DFT results

[DFT (PBE)] ZrNbN2 [I41/amd], +3% biaxial strain in the (001) plane: density of states at the Fermi level = 0.461 states/eV per atom
[r²SCAN+D3(BJ)] TaSnS4 [P2/m], on the lattice of TaSnSe4: density of states at the Fermi level = 0.458 states/eV per atom
[DFT (PBEsol)] monoclinic Mn3LiCsO6 [C2]: formation energy = -1.70 eV per atom
[DFT (PBEsol)] rhombohedral ZnMgSe2 [R3m]: formation energy = -0.93 eV per atom
[DFT (PBEsol)] Ru2PtAg [P3m1], at 4 GPa: density of states within about 0.4 eV of the Fermi level = 0.670 states/eV per atom
[rev-vdW-DF2] trigonal HfOTe [P3m1]: volume = 19.7 Å³ per atom
[DFT (PBEsol)] rhombohedral SnBaS2 [R-3m]: bulk modulus = 53 GPa
[DFT (PBE)] hexagonal La2ZnP2Te [P-6m2], +0.75% biaxial strain parallel to (0001): strain normal to the (0001) plane = -0.617 %
[DFT (PBE)] tetragonal PtCo2Fe3 [P4/mmm], -2.25% biaxial strain parallel to (001): net magnetic moment = 1.90 μB per atom
[r2SCAN meta-GGA] rhombohedral Mg2SeTe [R3m]: lattice constant a = 4.379 Å, lattice constant c = 21.52 Å, density = 3.556 g/cm³, mean distance to the nearest neighbour = 2.631 Å
[PET-MAD-S 1.6 (machine-learned potential)] monoclinic Ni3Te2 [P21/m]: volume = 17.2 Å³ per atom [experiment: volume 17.41 Å³/atom (diffraction)]
[PBEsol0] In6SbAs2P3 [P31m], +2% biaxial strain in the (0001) plane: theoretical band gap = 0.48 eV
[rigid-ion Morse (force field)] monoclinic SnMgSi2O7 [C2], under +2.25% shear between [001] and [010]: energy relative to the unstrained cell = 1.581 meV/atom, shear stress = 2.068 GPa
[DFT (PBE)] cadmium fluoride, free-standing 2D crystal, uniaxial ε = +1.6% along the shortest lattice translation: lowest optical phonon at the zone centre (negative if imaginary) = 222.9 cm⁻¹
[DFT (PBE)] Cu3Au-type Ir3Hf: density of states within about 0.2 eV of the Fermi level = 0.721 states/eV per atom, mean Fermi velocity = 4.804 10⁵ m/s, shear modulus (Hill average) = 157.2 GPa, Young's modulus (Hill average) = 397.3 GPa, elastic constant C11 = 418.4 GPa, elastic constant C12 = 210.5 GPa
[r2SCAN meta-GGA] trigonal titanium orthosilicate [P321]: mean electron effective mass = 2.44 electron masses